{"compound": "Mg3Pt6Co2Ni", "space_group": "C2/m", "method": "MACE-MPA-0 (machine-learned potential)", "bulk modulus [GPa]": 167}
{"compound": "CsTlTeSe₄", "space_group": "Cm", "method": "r²SCAN", "remark": "doubtful", "hole mass (harmonic mean over directions) [m_e]": 0.907}
{"compound": "beta-MoSi2", "space_group": "P6222", "system": "+2.4% biaxial strain in the (10-10) plane, other dimensions held", "method": "r²SCAN", "computed band gap [eV]": 0.19}
{"compound": "Cd5ZnS4Te2", "space_group": "P3m1", "method": "Stillinger-Weber (force field)", "bulk modulus [GPa]": 62}
{"compound": "SrCa4O5", "space_group": "C2/m", "method": "HSE06", "computed smallest direct gap [eV]": 5.477}
{"compound": "Mg3ZnSi2O8", "space_group": "Cm", "system": "+3% uniaxial strain along [001]", "method": "rigid-ion Morse (force field)", "remark": "without LO-TO splitting", "highest zone-center phonon frequency [cm-1]": 871}
{"compound": "NaGeAs", "space_group": "P3m1", "method": "PET-OMat-S (machine-learned potential)", "bulk modulus [GPa]": 32}
{"compound": "Cd₂HgSe₃", "space_group": "Cc", "system": "(001) plane strained biaxially by +0.75%", "method": "r²SCAN", "energy relative to the unstrained cell [meV/atom]": 0.856, "mean in-plane stress, positive in tension [GPa]": 0.623}
{"compound": "SbAsP6", "space_group": "R3", "method": "PBEsol", "remark": "doubtful", "mean electron effective mass [m_e]": 0.25}
{"compound": "Ta3W6Ti2Nb", "space_group": "Immm", "method": "PBEsol", "formation energy [eV/atom]": -0.04}
{"compound": "Ag₂HfZn₃", "space_group": "P4/mmm", "method": "PET-MAD-S 1.6 (machine-learned potential)", "remark": "doubtful: it relaxed to a cell whose proportions differ from the given one's by over 8%", "volume [Å³/atom]": 16.2}
{"compound": "Sc₆YGaO₁₂", "space_group": "R-3", "method": "HSEsol", "remark": "without LO-TO splitting", "highest zone-center phonon frequency [cm-1]": 671}
{"compound": "NbV₂CN₂", "space_group": "Amm2", "method": "HISS+SOC", "computed band gap [eV]": 0.00}
{"compound": "Pb₄C₃Ge", "space_group": "I-42m", "method": "r²SCAN", "density of states within about 0.2 eV of the Fermi level [states/eV per atom]": 0.074}
{"compound": "strontium monoselenide", "space_group": "R3m", "method": "LDA", "computed band gap [eV]": 2.16, "experimental value": "SrSe (NaCl type, Fm-3m): band gap = 3.81 eV (single crystal, 2 K, indirect, X conduction band to Gamma valence band)"}
{"compound": "Ca₂PI", "space_group": "R-3m", "method": "PBEsol", "shear modulus (Hill average) [GPa]": 23.26, "Young's modulus (Hill average) [GPa]": 57.66, "elastic constant C11 [GPa]": 76.54, "elastic constant C12 [GPa]": 21.38, "elastic constant C13 [GPa]": 20.45}
{"compound": "LiBaSb", "space_group": "P4/nmm", "method": "r2SCAN+D3(BJ)", "remark": "doubtful: it includes the strain energy of another functional's geometry", "formation energy [eV/atom]": -1.15}
{"compound": "Ta3TiMo2", "space_group": "P4/mmm", "method": "EAM (force field)", "volume [Å³/atom]": 17.1}
{"compound": "GaAlPSb", "space_group": "P-4m2", "system": "at 1.5 GPa", "method": "PET-MAD-S 1.6+D3(BJ) (machine-learned potential)", "volume [Å³/atom]": 23.6}
{"compound": "Se₂S", "space_group": "C2", "system": "(010) plane strained biaxially by +1%", "method": "r2SCAN+D3(BJ)", "remark": "doubtful: it relaxed to a cell whose proportions differ from the given one's by over 8%", "computed smallest direct gap [eV]": 1.581}
{"compound": "CaTe", "space_group": "Pmmn", "method": "PET-OMat-S (machine-learned potential)", "volume [Å³/atom]": 48.4, "experimental value": "CaTe (Fm-3m): volume = 31.93 Å³/atom (diffraction)"}
{"compound": "Mg₂Au₂Al", "space_group": "C2/m", "method": "HSE06", "computed band gap [eV]": 0.00}
{"compound": "SbGaF₆", "space_group": "R-3", "method": "PET-MAD-S 1.6+D3(BJ) (machine-learned potential)", "remark": "without LO-TO splitting", "highest zone-center phonon frequency [cm-1]": 551}
{"compound": "Hf₂Mo", "space_group": "Cmcm", "system": "-1% [010] uniaxial strain", "method": "MACE-MPA-0 (machine-learned potential)", "volume [Å³/atom]": 19.8}